Compound	Symmetry	Case	Theory	Remark	Calculated E_gap [eV]	experiment
EuAgSeF	No. 129	-	HSE06	doubtful	1.25	band gap = 2.11 eV (powder, diffuse reflectance spectroscopy)
ZnWN₂	No. 194	(10-10) plane strained biaxially by -2.25%, remaining dimensions unchanged	MN12-SX	-	1.18	-
In₃GaSe₂S₂	No. 8	external pressure of 6 GPa	HSE06+D3(BJ)	-	1.08	-
Ti₅Te	No. 65	external pressure of 12 GPa	SG4	-	0.00	-
MoCu₂Al	No. 10	-	PBEsol	-	0.00	-
Fe2NiZnC	P4/mmm	-	PBEsol+DMFT	-	0.00	-
MnNb	Pm-3m	-	r2SCAN	-	0.00	-
VAgSi2	P4/mmm	-	r2SCAN	-	0.00	-
Mg₅ZnTe₆	No. 162	-	HSE12s	-	0.51	-
V₂MoTe₆	No. 12	uniaxially strained by -1.5% along [010]	HSE06+D3(BJ)	-	0.00	-
barium aluminum niobate	No. 225	external pressure of 3 GPa	HISS+SOC	-	5.22	-
CdHgSe₂	No. 8	under biaxial strain of +1.5% in the (001) plane	HSE06	-	0.59	-
YSc₂InN₄	No. 119	(001) plane strained biaxially by -2.4%, remaining dimensions unchanged	HSE06	-	1.68	-
CaB₂SiO₆	No. 148	-	DD-PBE0	-	9.64	-
Pd3IrGeSi3	R3	-	r2SCAN	-	0.00	-
Al₂PBi	No. 26	-	HSE06	-	0.94	-
Na₃Nb₂BiO₉	No. 164	-	B3PW91	-	3.53	-
TaPdRhAl	No. 139	-	HSE06	-	0.00	-
KGaSe2	I-42d	-	HSE06	-	2.75	-
CdGa₂SnAs₄	No. 121	-	HSE06	-	0.55	-
Hf3N4	C2/m	-2.25% biaxial strain in the (001) plane	HSE06	-	1.75	unstrained Hf3N4 (cubic Th3P4 type, I-43d): band gap = 1.8 eV (nearly direct; spectroscopy combined with theory, soft X-ray spectroscopy)
LuCoH₆	No. 166	-	PBEsol	-	0.93	-
Hg4SeTe3	P3m1	on the lattice of Hg4STe3	PBEsol	-	0.00	-
CrB-type NbB	Cmcm	+0.8% biaxial strain in the (001) plane	HSE06	-	0.00	unstrained NbB (Cmcm): band gap = 0 eV (a metal, no gap)
gold	-	-	r2SCAN	-	0.00	band gap = 0 eV (a metal, no gap)
BaSnTe₂	No. 166	-	PBEsol	-	1.21	-
Si₇C	No. 38	-	HSE06	-	0.00	-
α-lanthanum disulfide	No. 14	-	r²SCANh	-	1.42	-
barium	No. 229	under biaxial strain of -1.5% in the (001) plane	LDA	-	0.00	unstrained Ba (Im-3m): band gap = 0 eV (a metal, no gap)
B₄P₂AsSb	No. 115	-4.5% strain along [001], no Poisson relaxation	PBEsol	-	0.30	-
orthorhombic tridymite (silica)	No. 20	uniaxially strained by -3% along [001]	mBJ	-	9.05	unstrained SiO2 (hexagonal, P3121): band gap = 8.9 eV (direct)
Ba₃HgN₂O	No. 123	-	PBEsol	doubtful: the gap is so narrow that the bands may be crossed or inverted	0.08	-